Formula  Symmetry  System  Method  Remark  Result  observed
titanium palladium silicide TiPdSi  P63mc  -  r²SCAN-L  -  density of states within about 0.2 eV of the Fermi energy 0.385 states/eV per atom  -
MgHfZnGa intermetallic  Pmmm  -  GGA-PBEsol  -  density of states within about 0.2 eV of the Fermi energy 0.337 states/eV per atom; average Fermi velocity 6.303 10⁵ m/s  -
LiIr2  Fd-3m  -  GGA-PBEsol  -  density of states within about 0.2 eV of the Fermi energy 1.645 states/eV per atom; C11 180.7 GPa; C12 190.6 GPa; C44 72.17 GPa  -
titanium telluride TiTe3  P21/m  -  rVV10  -  density of states within about 0.2 eV of the Fermi energy 0.393 states/eV per atom  -
Ga3Al2AsBi4  Imm2  -  GGA-PBEsol  -  density of states within about 0.2 eV of the Fermi energy 0.070 states/eV per atom; Hill-averaged shear modulus GH 23.13 GPa; Hill-averaged Young's modulus 59.49 GPa; polycrystalline Poisson's ratio ν (Hill average) 0.286; longitudinal sound speed in the polycrystalline material 3.437 km/s; aggregate shear-wave velocity VS 1.882 km/s  -
TaFeCoPb intermetallic  F-43m  -  r²SCAN+rVV10  -  density of states within about 0.2 eV of the Fermi energy 0.417 states/eV per atom; average Fermi velocity 3.002 10⁵ m/s; spin polarization near the Fermi level -5.64 %; largest single-site spin moment (m_max) 1.518 Bohr magnetons  -
TaWRu4 intermetallic  Cmmm  -  LDA  -  density of states within about 0.2 eV of the Fermi energy 1.138 states/eV per atom  -
TiPtAu2 intermetallic  P4/mmm  -  r²SCAN+SOC  -  density of states within about 0.2 eV of the Fermi energy 1.038 states/eV per atom; largest single-site spin moment (m_max) 1.082 Bohr magnetons; largest magnitude of the atomic orbital moment μL 0.069 Bohr magnetons  -
Mo5Cu intermetallic  P4/mmm  -  r²SCAN  -  density of states within about 0.2 eV of the Fermi energy 0.816 states/eV per atom; free-carrier plasma energy averaged over all directions 4.982 eV; basal-plane Drude plasma energy ħω_p 4.728 eV; Drude plasma frequency for light polarized along c 5.454 eV; orientationally averaged ρλ figure of merit 8.998 10⁻¹⁶ Ω m²; (ρλ)_ab 10.19 10⁻¹⁶ Ω m²  -
Zr2Ti2PbGa  I4mm  -  WC  -  density of states within about 0.2 eV of the Fermi energy 1.054 states/eV per atom; spin polarization near the Fermi level -2.60 %; largest single-site spin moment (m_max) 0.430 Bohr magnetons  -
TiP-type ZrAs  P63/mmc  +3.6% [11-20]/[0001] shear strain  r²SCAN  -  density of states within about 0.2 eV of the Fermi energy 0.324 states/eV per atom; E_strain 9.419 meV per atom; shear stress 4.084 GPa  -
Zr2GeN  P63/mmc  -  r²SCAN+SOC  -  density of states within about 0.2 eV of the Fermi energy 0.399 states/eV per atom  -
ZrTi3Sb2P2  P3m1  -  LDA  -  density of states within about 0.2 eV of the Fermi energy 0.341 states/eV per atom  -
niobium vanadium carbide NbV2C2  R-3m  -  r²SCAN+rVV10+SOC  -  density of states within about 0.2 eV of the Fermi energy 0.487 states/eV per atom  -
gamma-In2S3  -  constrained to the Y2S3 lattice  GGA-PBEsol  doubtful  density of states within about 0.2 eV of the Fermi energy 0.355 states/eV per atom  -
MgLa2Zn intermetallic  P4/mmm  -  GGA-PBEsol  -  density of states within about 0.2 eV of the Fermi energy 0.899 states/eV per atom; average Fermi velocity 3.279 10⁵ m/s; Hill-averaged shear modulus GH 21.69 GPa; Hill-averaged Young's modulus 55.71 GPa; C11 59.01 GPa; C12 38.78 GPa  -
CrNi5 intermetallic  Cmmm  -  GGA-PBEsol  -  density of states within about 0.2 eV of the Fermi energy 1.481 states/eV per atom; spin polarization near the Fermi level 18.39 %; Hill-averaged shear modulus GH 111.1 GPa; Hill-averaged Young's modulus 287.7 GPa; largest single-site spin moment (m_max) 1.168 Bohr magnetons; polycrystalline Poisson's ratio ν (Hill average) 0.294  -
CoB  Pnma  +1.6% biaxial strain in the (001) plane  LDA  -  density of states within about 0.2 eV of the Fermi energy 0.250 states/eV per atom  -
ZnSn  P-6m2  -  rMS-RPBEl  -  density of states within about 0.2 eV of the Fermi energy 0.396 states/eV per atom; average Fermi velocity 14.33 10⁵ m/s  -
gamma-MoC  -  (10-10) biaxial strain, ε∥ = +3%, ε⊥ = 0  v2-sregTM  -  density of states within about 0.2 eV of the Fermi energy 0.222 states/eV per atom; average Fermi velocity 5.162 10⁵ m/s  -
InAlSe2Te  Cm  -  TM  -  density of states within about 0.2 eV of the Fermi energy 0.066 states/eV per atom  -
ZrNbCO  P4/mmm  on the lattice of ZrNbCN  HSE06  -  density of states within about 0.2 eV of the Fermi energy 0.314 states/eV per atom; average Fermi velocity 9.071 10⁵ m/s  -
molybdenum vanadium carbide Mo2VC2  R-3m  constrained to the Ta2VC2 lattice  HSE06  -  density of states within about 0.2 eV of the Fermi energy 0.524 states/eV per atom  -
lithium gallium telluride LiGaTe2  P3m1  constrained to the LiAlTe2 lattice  GGA-PBEsol  -  density of states within about 0.2 eV of the Fermi energy 0.251 states/eV per atom; average Fermi velocity 4.017 10⁵ m/s  -
vanadium thallium fluoride VTl2F4  I4/mmm  -  PBEsol+SOC  -  density of states within about 0.2 eV of the Fermi energy 0.414 states/eV per atom; largest single-site spin moment (m_max) 2.487 Bohr magnetons; largest magnitude of the atomic orbital moment μL 0.041 Bohr magnetons  -
calcium aluminum arsenide CaAlAs  I4/mmm  -  GGA-PBEsol  -  density of states within about 0.2 eV of the Fermi energy 0.463 states/eV per atom  -
V4C2AsSe  P-6m2  constrained to the Ti4C2AsSe lattice  r²SCAN+SOC  -  density of states within about 0.2 eV of the Fermi energy 0.787 states/eV per atom  -
MgSc2Ag intermetallic  Fm-3m  -  GGA-PBEsol  -  density of states within about 0.2 eV of the Fermi energy 1.089 states/eV per atom; average Fermi velocity 2.634 10⁵ m/s; free-carrier plasma energy averaged over all directions 3.912 eV; orientationally averaged ρλ figure of merit 11.29 10⁻¹⁶ Ω m²  -
Cu3Au-type Mn3Ge  -  -2% biaxial strain parallel to (001)  LAK  -  density of states within about 0.2 eV of the Fermi energy 0.939 states/eV per atom; average Fermi velocity 3.836 10⁵ m/s; spin polarization near the Fermi level -60.45 %; largest single-site spin moment (m_max) 3.877 Bohr magnetons  unstrained Mn3Ge (Pm-3m): ordered moment = 0.87 μB (powder, for Mn, saturation magnetisation per Mn)
indium gallium antimonide InGaSb2  R3m  -  GGA-PBEsol  -  density of states within about 0.2 eV of the Fermi energy 0.041 states/eV per atom  -
lanthanum palladium iridium germanide LaPdIrGe2  I-4m2  constrained to the LaCoIrGe2 lattice  GGA-PBEsol  -  density of states within about 0.2 eV of the Fermi energy 0.688 states/eV per atom; free-carrier plasma energy averaged over all directions 3.691 eV; basal-plane Drude plasma energy ħω_p 3.415 eV; Drude plasma frequency for light polarized along c 4.190 eV; orientationally averaged ρλ figure of merit 13.80 10⁻¹⁶ Ω m²; (ρλ)_ab 13.69 10⁻¹⁶ Ω m²  -
TaAu6Al intermetallic  P4/mmm  constrained to the TaPt6Al lattice  GGA-PBEsol  -  density of states within about 0.2 eV of the Fermi energy 0.512 states/eV per atom  -